Formula, Space group, Case, Theory, Remark, Result, experiment
mercuric telluride (HgTe), "F-43m, no. 216", -, PET-MAD-S 1.6 (machine-learned potential), -, volume 35.6 Å³/atom, volume = 33.70 Å³/atom (diffraction)
CuRh, P4/mmm, -, DFT (PBE), -, density of states N(E) averaged over approximately EF ± 0.4 eV 1.510 states/eV per atom; enthalpy of mixing ΔH_mix with respect to pure Fm-3m rhodium and Fm-3m copper 141.7 meV atom⁻¹, -
tetragonal lead titanium oxide, -, -, DFT (PBEsol), doubtful, cell length c 4.246 angstrom, "a = 3.9, c = 4.142 Å (tetragonal perovskite, 298 K, X-ray powder diffraction)"
NbMo, "Pm-3m, no. 221", -, DFT (PBEsol), -, density of states N(E) averaged over approximately EF ± 0.2 eV 0.572 states/eV per atom; arithmetic mean of the Voigt and Reuss shear moduli 86.50 GPa; VRH Young's modulus 231.0 GPa; C11 401.7 GPa; C12 150.0 GPa; C44 67.04 GPa, -
hexagonal lanthanum oxysulfide, -, -, DFT (PBEsol), -, lowest ω_opt(Γ) (< 0 if imaginary) 105.8 cm⁻¹; mean κ_lat (T = 300 K) 11.34 W m⁻¹ K⁻¹; κ_lat ⊥ c at room temperature 12.47 W m⁻¹ K⁻¹; lattice thermal conductivity κL along c at room temperature 9.084 W m⁻¹ K⁻¹; isotropic average of the lattice thermal conductivity tensor at room temperature in the absence of isotopic disorder 11.36 W m⁻¹ K⁻¹, "thermal conductivity = 0.05 W/(cm K) (hexagonal, single crystal)"
rubidium antimonide (Rb3Sb), "P63/mmc, no. 194", using the K3Sb cell parameters, HSE06@PBE, -, calculated direct band gap 1.041 eV, "unstrained Rb3Sb (β, Fm-3m): band gap = 1.0 eV"
zinc-blende gallium antimonide, -, (001) in-plane biaxial strain of -1%, DFT (PBE), -, volume 29.9 Å³/atom, -
thallium bismuth sulfide (TlBiS2), "R-3m, no. 166", under an applied pressure of 4 GPa, DFT (PBEsol), -, arithmetic mean of the Voigt and Reuss shear moduli 28.81 GPa; VRH Young's modulus 75.43 GPa; C11 109.9 GPa; C12 37.70 GPa; C13 54.44 GPa; C33 81.02 GPa, -
rock-salt tin arsenide, "Fm-3m, no. 225", -, PET-OMat-S (machine-learned potential), -, arithmetic mean of the Voigt and Reuss shear moduli 38.60 GPa; VRH Young's modulus 96.83 GPa; C11 163.0 GPa; C12 17.08 GPa; C44 24.47 GPa; Poisson's ratio νH in the Hill approximation 0.254, -
antifluorite lithium selenide, -, -, HSE06@PBE, -, calculated band-gap energy 3.79 eV, -
CdZnO2, "R3m, no. 160", -, DFT (PBEsol), without LO-TO splitting, highest optical phonon frequency at Γ 540 cm⁻¹, -
half-Heusler LiInGe, -, -, SCAN, -, density of states N(E) averaged over approximately EF ± 0.2 eV 0.031 states/eV per atom, -